We ran DFT-PBEsol on SrZrO3 (R3m) and found that its atomic volume is 14.3 Å³/atom. When SrZrO3 (Pnma) is measured, the volume is 13.79 Å³/atom (diffraction). We ran rSCAN on Sn7SiC8 (P3m1) (remark: doubtful) and found that its DOS within ~0.4 eV of E_F is 0.178 states/eV per atom. When NbP (P6̄m2) ((101̄0) plane strained biaxially by -1.5%) is calculated with DFT-r2SCAN, the c-axis lattice parameter is 3.273 Å, the density is 6.541 g cm⁻³, the average nearest-neighbor distance ⟨d_NN⟩ is 2.522 Å, the minimum distance from Nb to its nearest neighbors is 2.522 Å, the largest Nb–ligand distance in the first coordination shell is 2.533 Å and the ε_zz (z normal to the (101̄0) plane) is 1.426 %. Experiment gives unstrained NbP (tetragonal, I41md) a density of 6.5 g/cm³ (298 K). When Al₄TeSeS₂ (P3m1) is calculated with PBE+D3, the lowest optical phonon frequency at Γ (imaginary shown as negative) is 22.83 cm-1. When TaSnPt2Te8 (P2/m) is calculated with r2SCAN+D3(BJ), the unit cell dimension a is 5.900 Å, the unit-cell parameter b is 8.204 Å, the c-axis lattice parameter is 6.909 Å, the density is 8.493 g cm⁻³, the average nearest-neighbor distance ⟨d_NN⟩ is 2.753 Å and the β (conventional cell) is 90.12 °. We ran DFT-PBE on Ge8S2Se3Te3 (Pmm2) and found that its formation enthalpy is -0.13 eV atom⁻¹. We ran DFT-PBEsol on MnFe2Ni3 (Pmmm) (-1.5% biaxial strain in the (100) plane) and found that its magnetization M is 1.30 μB/atom. We ran DFT-PBEsol on Mg6O5S (P2/m) (-0.75% uniaxial strain along [010]) and found that its largest Mg–ligand distance in the first coordination shell is 2.358 Å and its avg. transverse strain ε_T is 0.171 %. We ran mBJ on SiCO₄ (Cmmm) (remark: doubtful) and found that its harmonic average of the effective mass of holes over crystal directions is 2.041 m_e. When Ti₃Mo₃Al₂C₄ (P3m1) (under 7.5 GPa pressure) is calculated with DFT-r2SCAN, the unit cell dimension a is 2.998 Å, the c-axis lattice parameter is 18.44 Å, the density is 6.174 g cm⁻³, the average nearest-neighbor distance ⟨d_NN⟩ is 2.199 Å, the minimum distance from C to its nearest neighbors is 2.057 Å and the largest C–ligand distance in the first coordination shell is 2.199 Å. When MgCdZn₂O₄ (P3m1) is calculated with DFT-PBE, the harmonic average of the effective mass of holes over crystal directions is 0.663 m_e. We ran MACE-MPA-0 (machine-learned potential) on WNbSi4 (P4/mmm) and found that its formation enthalpy is -0.42 eV atom⁻¹. We ran DFT-PBEsol on YScGaN3 (P3m1) (+1% uniaxial strain along [11-20]) and found that its atomic volume is 11.6 Å³/atom. We ran DFT-PBEsol on CuPt-ordered InGaSb₂ ((0001) plane strained biaxially by +1.5%) and found that its strain energy per atom is 3.942 meV/atom and its average in-plane normal stress (+ tensile, − compressive) is 1.346 GPa. We ran DFT-PBE on GaAlN₂ (P3m1) ((0001) plane strained biaxially by -2%) and found that its harmonic average of the effective mass of holes over crystal directions is 0.575 m_e, its strain energy per atom is 11.90 meV/atom and its average in-plane normal stress (+ tensile, − compressive) is -9.102 GPa. We ran rev-vdW-DF2 on Zr₃Ta₃Sb₄ (Amm2) and found that its calculated E_g is 0.00 eV.